Simulation summary

HfPdAgGa (space group F-43m) | PET-OMat-S (machine-learned potential) | formation energy per atom -0.4 eV/atom
In4PSb3 (space group R3m) | optB86b-vdW | density of electronic states g(E) within roughly 0.2 eV on either side of the Fermi level 0.053 states/eV per atom
tetragonal CaIrAl4Si2 (space group P4/mmm) | LDA | formation energy per atom -0.6 eV/atom
rhombohedral Na3ZnF6 (space group R3) | HSE06 | softest optical mode frequency at q = 0 (negative if unstable) -279.8 1/cm
monoclinic Mg2Pt (space group C2/c) | r²SCAN+SOC | formation energy per atom -0.6 eV/atom [lab value: Mg2Pt (I4/mcm): formation enthalpy = -195.6 kJ/mol (powder, 298 K, solution calorimetry in tin)]
trigonal Ti4S2Se5Te (space group P3m1) | LDA | mean atomic volume 20 Å^3/atom
rhombohedral WTaTe4 (space group R3m) | r²SCAN+rVV10 | density of electronic states g(E) within roughly 0.2 eV on either side of the Fermi level 0.475 states/eV per atom
SnHg4Se2Te3 (space group R3m) | TASK | density of electronic states g(E) within roughly 0.2 eV on either side of the Fermi level 0.252 states/eV per atom
tetragonal Cu2ZnI4 (space group I-42m), +2% strain applied along the [100] axis | PBEsol | softest optical mode frequency at q = 0 (negative if unstable) 49.99 1/cm | average ε_∞ 5.792 | mean long-wavelength refractive index 2.407
trigonal SrMn2Sb2 (space group P-3m1) | r²SCAN+SOC (remark: not the ground state) | computed E_gap 0.0 eV
trigonal Sc2GeSb2Te7 (space group P-3m1), (0001) in-plane biaxial strain of +1% | HSE06 | computed smallest valence-to-conduction band gap at the same k-point 0.830 eV
TaRh2Al (space group P4/mmm) | r²SCAN+rVV10+SOC | mean atomic volume 14 Å^3/atom
monoclinic Mo3Si4Ge2 (space group C2) | HISS | mean atomic volume 14 Å^3/atom
beta-BeO, (001) in-plane biaxial strain of -1.2% | Tersoff (force field) | mean atomic volume 8 Å^3/atom [lab value: unstrained BeO (P42/mnm): volume = 6.97 Å³/atom (diffraction)]
tetragonal Li6BiSb (space group P4/mmm) | PBEsol | mean atomic volume 18 Å^3/atom
cubic RuTe2 (space group Pa-3) | PET-OMAD-S (machine-learned potential) | v_L (polycrystal) 4.821 km s⁻¹ | v_t (polycrystal) 2.836 km s⁻¹ | elastic Debye temperature θ_D 334.9 K